Formula & Space group & Theory & Remark & Formation enthalpy [eV atom⁻¹] & measured \\
\hline
BaGa$_4$Se$_7$ & Pc, no. 7 & DFT (r2SCAN) & - & -1.03 & - \\
HfAu & P4/nmm & hybrid DFT (HSE06) & - & -0.56 & - \\
NaYTe4O10 & P42/nbc & PBE+D3 & - & -1.59 & - \\
åkermanite (Ca$_2$MgO$_7$Si$_2$) & - & B3LYP & - & -3.24 & formation enthalpy = -3865.6 kJ/mol (akermanite, 298 K, calorimetry) \\
BaIn$_2$La$_2$S$_7$ & Pbam, no. 55 & r2SCANh & - & -1.88 & - \\
B11 TiAu & P4/nmm & revPBE+D3 & - & -0.45 & - \\
C$_2$GeTi$_3$ MAX phase & - & LAK & - & -0.83 & - \\
monteponite (CdO) & - & LAK & - & -1.36 & formation enthalpy = -61.7 kcal/mol (monteponite, 298 K) \\
Bi2Ge3O9 & P63/m & DFT (PBE) & - & -1.50 & - \\
B$_4$Be$_4$Na$_2$O$_{11}$ & P1, no. 1 & DFT (PBE) & - & -2.50 & - \\
D022 Ni$_3$V & - & LAK & - & -0.10 & - \\
Ga$_3$Rh & P4$_2$/mnm, no. 136 & BEEF-vdW & - & -0.38 & formation enthalpy = -179.6 kJ/mol (powder, high-temperature direct synthesis calorimetry) \\
TeI4 & I41/amd & revTPSS & it relaxed far from the starting structure & -0.12 & TeI4 (phase not stated): formation enthalpy = -42.16 kJ/mol (298.15 K, e.m.f.) \\
tetragonal AgGaS$_2$ & - & rev-vdW-DF2 & - & -0.53 & formation enthalpy = -302.8 kJ/mol (298 K, EMF) \\
Mn3Al2Si3O12 & Ia-3d & revTPSS & - & -2.48 & formation enthalpy = -5693.6 kJ/mol, or -2.9505 eV/atom (spessartine, 298 K) \\
AlN & F-43m, no. 216 & r2SCAN0 & - & -1.67 & AlN (P63mc): formation enthalpy = -322 kJ/mol \\
pseudo-hollandite Cr$_5$Se$_8$Tl & - & revPBE & - & -0.52 & - \\
rhombohedral BiI3 & R-3 & DFT (r2SCAN) & - & -0.54 & formation enthalpy = -150 kJ/mol (298 K) \\
hexagonal Laves phase Fe$_2$Nb & - & revPBE & - & -0.13 & formation enthalpy = -11.1 kcal/mol, or -0.16 eV/atom (298 K) \\
AgI$_3$O$_9$Pd & P-1, no. 2 & rev-vdW-DF2 & - & -0.37 & - \\
phenacite-type Li$_2$O$_4$W & - & revPBE+D3 & - & -2.20 & formation enthalpy = -1603.7 kJ/mol (hexagonal, 298 K) \\
Mn$_2$Ta Laves phase & - & RPBE & - & -0.22 & formation enthalpy = -43 kJ/mol (give or take 0.026, by direct synthesis calorimetry) \\
9R-BaRuO3 & R-3m & revTPSS & - & -1.85 & - \\
orthorhombic Sb2Se3 & Pnma & DFT (r2SCAN) & - & -0.29 & formation enthalpy = -127 kJ/mol, or -0.263 eV/atom (orthorhombic) \\